Calculated properties

As measured, unstrained Ni1 Ti1 (martensite, P21/m) has a band gap of 0 eV (metallic, no gap). According to HSE06, Ni1 Ti1 in P2₁/m (+2% [100] uniaxial strain, lateral dimensions fixed) has a theoretical band gap of 0.00 eV.
Measurements on unstrained P (orthorhombic A17 black phosphorus, Cmce) find a highest zone-centre phonon of 467 cm⁻¹ (Raman). According to HSE06+D3(BJ), black P in Cmce (+4.5% shear strain between [100] and [001]) (remark: without LO-TO splitting) has a highest zone-center phonon of 502 cm⁻¹.
According to PBEsol, Mg2 O3 Zn1 in I4/mmm (-1.2% axial strain in the [110] direction) (remark: without LO-TO splitting) has a highest zone-center phonon of 556 cm⁻¹.
In the lab, unstrained Co2MnGa (L21, Fm-3m) shows an ordered moment of 3 μB (for Mn). At the N12 level, Heusler Co₂MnGa (-2% (111) biaxial strain) shows a density of states within about 0.2 eV of the Fermi level of 0.500 states/eV per atom, a mean Fermi velocity of 1.824 10⁵ m/s, a spin polarisation near the Fermi level of 80.84 %, a largest spin moment on one atom of 2.569 μB, an energy relative to the unstrained cell of 13.14 meV/atom and a mean in-plane stress, positive in tension of -9.388 GPa.